Calculated properties

DFT (r2SCAN) predicts that HgO (I4/mmm) has a volume per atom of 14.3 A^3/atom. As measured, HgO (Imm2) has a volume of 16.13 Å³/atom (diffraction).
DFT-PBEsol predicts that UN (Fm-3m) has a largest atomic magnetic moment of 0.89 Bohr magnetons, a net magnetization of 0.46 T, an unsigned degree of spin polarisation at E_F of 65 % and a ferromagnetic stabilization energy relative to the lowest competing magnetic order of 32 meV per magnetic atom. In the lab, it shows an ordered moment of 0.75 μB (NaCl type, for U, 0 K, neutron diffraction).
QSGW predicts that arsenopyrite-type RuAsS has a smallest direct gap from quasiparticle self-consistent GW of 1.67 eV.
RPBE predicts that the (010) surface of LuNiGa2 (Cmcm) has a non-dissociative CO2 adsorption energy with the RPBE functional of -1.47 eV.
hybrid DFT (HSE06) predicts that zinc-blende ZnSe (F-43m) has a calculated bandgap of 2.47 eV. Measurements on it find a band gap of 2.7 eV (p-type).
DFT (r2SCAN) predicts that Cu2NiSnO4 (P2/m) has a formation energy of -1.17 eV atom⁻¹.
r2SCAN+rVV10 predicts that Tl2SiSe3 (P-1) has a shear modulus of 9 GPa and an elastic modulus of 24 GPa.
DFT (r2SCAN) predicts that the (100) surface plane of HfZrIr (Fmmm) has an electron work function of 3.40 eV.